First-principles data

Q: What does vdW-DF3-opt2 give for BiICl$_2$ (No. 5)?
A: The V/N is 35.9 Å³ per atom.

Task: estimate the r2SCAN result for ZrIrSn (No. 216).
Answer: V/N 21.5 Å³ per atom
Experimentally, ZrIrSn (P-62m) has a volume of 18.88 Å³/atom (diffraction).

Task: estimate the r2SCAN+rVV10 result for CsAgBr$_2$ (No. 63).
Answer: V/N 33.0 Å³ per atom
Experimentally, CsAgBr2 (Cmcm) has a volume of 33.86 Å³/atom (diffraction).

Q: What does r2SCAN give for LaNi$_2$Si$_2$ (No. 139)?
A: The V/N is 16.3 Å³ per atom.